Calculated properties

Cd4 Mg1 S5 (No. 119) by DFT-PBE → hole effective mass (harmonic mean over directions) 0.404 m_e
PtO2, sheet by hybrid DFT (HSE06) → calculated E_g 3.39 eV
Al2 As1 P1 (No. 160), external pressure of 8 GPa by GW (G₀W₀@PBE) → calculated minimum vertical band gap 2.902 eV
Ge1 Ni4 Si3 (No. 6) by GFN1-xTB (tight binding) (remark: doubtful: it relaxed to a cell whose proportions differ from the given one's by over 8%) → bulk modulus 91 GPa
Ge1 N4 Si1 Zn2 (No. 4), [100] axis strained uniaxially by -3% by DFT-PBE → E_strain 8.789 meV/atom, uniaxial stress (tension positive) -8.226 GPa
Ba1 Nb2 O6 Sr1 (No. 225) by DFT-PBEsol → E_f -2.97 eV/atom
As1 Nb2 P1 (No. 44), [001] axis strained uniaxially by +1.5% by DFT-PBEsol (remark: doubtful) → electronic DOS in a window of about ±0.2 eV centered on the Fermi energy 0.183 states/eV per atom
Mo3ReS5Se3 (P3m1), +1.6% biaxial strain in the (0001) plane, other dimensions held by DFT-PBE → maximum site-projected spin moment 0.379 μ_B
BNT (No. 99), +1.5% (001) biaxial strain by GW (G₀W₀@PBE) → calculated minimum vertical band gap 3.917 eV; vs observed: unstrained Na0.5Bi0.5TiO3 (alloy, R3c): optical gap 3.03 eV (ceramic, direct-gap Tauc extrapolation, UV-visible Tauc plot)
Ge1 O5 W1 (No. 6) by MACE-MPA-0 (machine-learned potential) → bulk modulus 110 GPa
ZrMoO5 (I4mm), at 4 GPa by DFT-PBEsol (remark: doubtful) → hole effective mass (harmonic mean over directions) 1.522 m_e
C4 Hf1 Mo1 Ta2 (No. 160), [1-100] axis strained uniaxially by +1.5% by DFT (r2SCAN) → mean strain normal to the load axis -0.352 %
Al2 Ga1 In3 N6 (No. 8), -2.4% (001) biaxial strain by DFT-PBEsol → cell length a 11.94 angstrom, lattice constant b 3.238 angstrom, cell parameter along the c axis 8.087 angstrom, density ρ 6.054 g/cm3, avg. NN distance r_NN 1.966 angstrom, minimum first-shell distance around In 2.066 angstrom
Hf3 Te10 Ti2 (No. 164) by PBE+D3(BJ) → average volume per atom 27.0 Å³/atom
Cr2AlC MAX phase (P63/mmc) by DFT-PBE → electronic DOS in a window of about ±0.2 eV centered on the Fermi energy 0.844 states/eV per atom
Ga2 In1 N3 (No. 8) by DFT-PBE → calculated minimum vertical band gap 0.537 eV
Cu1 La2 Pd1 Sb4 (No. 115), +1.5% (001) biaxial strain by PET-MAD-S 1.6 (machine-learned potential) → average volume per atom 25.6 Å³/atom
ScAlN2 (C2/m), +1.5% shear strain between [010] and [100] by DFT (LDA) → hole effective mass (harmonic mean over directions) 0.418 m_e, E_strain 1.031 meV/atom, τ_shear 2.281 GPa
Bi2 Sb1 Te3 (No. 156) by DFT (LDA) (remark: without LO-TO splitting) → highest Γ-point phonon frequency 158 1/cm
L12 Ti3Al (Pm-3m) by WC → electronic DOS in a window of about ±0.2 eV centered on the Fermi energy 0.942 states/eV per atom, average v_F 2.372 10⁵ m/s
Ni1 Te4 V1 (No. 11), [010] axis strained uniaxially by +2.4% by DFT-PBE → electronic DOS in a window of about ±0.4 eV centered on the Fermi energy 0.580 states/eV per atom
CrFePt2Ni4 (Pmmm) by PET-OMat-S (machine-learned potential) → average volume per atom 12.4 Å³/atom
Ag3 Cu3 Sb1 Sn1 (No. 25) by DFT-PBEsol → E_f 0.07 eV/atom
Hf1 O8 Si2 Zr1 (No. 119), +1.5% (001) biaxial strain by optB88-vdW → average volume per atom 11.2 Å³/atom
rock-salt indium mononitride, [001] axis strained uniaxially by -1.6% by GFN1-xTB (tight binding) (remark: without LO-TO splitting) → highest Γ-point phonon frequency 292 1/cm; vs observed: InN (F-43m): highest zone-centre phonon 457 cm⁻¹ (film, Raman scattering)
Zr2GeSiS2 (P-4m2), -1.6% biaxial strain in the (001) plane by DFT-PBEsol → E_strain 8.548 meV/atom, average in-plane stress (σ_xx + σ_yy)/2 (tensile > 0) -5.166 GPa
B2 AlRh (No. 221) by SevenNet-l3i5 (machine-learned potential) → Voigt–Reuss–Hill shear modulus 48.40 GPa, Hill-averaged Young's modulus 134.3 GPa, Poisson's ratio from the Hill-averaged bulk and shear moduli 0.388, speed of sound (longitudinal, polycrystalline) 5.766 km s⁻¹, aggregate shear-wave velocity V_S 2.469 km s⁻¹, elastic Debye temperature θ_D 348.1 K
Mo1 S4 W1, two-dimensional structure, in-plane uniaxial ε = +1.5%, ⊥ shortest lattice translation by PET-OMAD-S (machine-learned potential) → E_strain 2.464 meV/atom, uniaxial stress as force per unit width (positive for tension) 1.855 N/m
tungsten(IV) selenide, two-dimensional structure by DFT-PBE → calculated E_g 1.56 eV
Co2RhNiP2 (P-62m) by DFT-PBEsol → maximum site-projected spin moment 0.401 μ_B
Cu2Nb2O7 (C2) by DFT-PBE → average volume per atom 18.5 Å³/atom
copper (No. 225) by PBE+SOC → electronic DOS in a window of about ±0.2 eV centered on the Fermi energy 0.301 states/eV per atom, average v_F 10.93 10⁵ m/s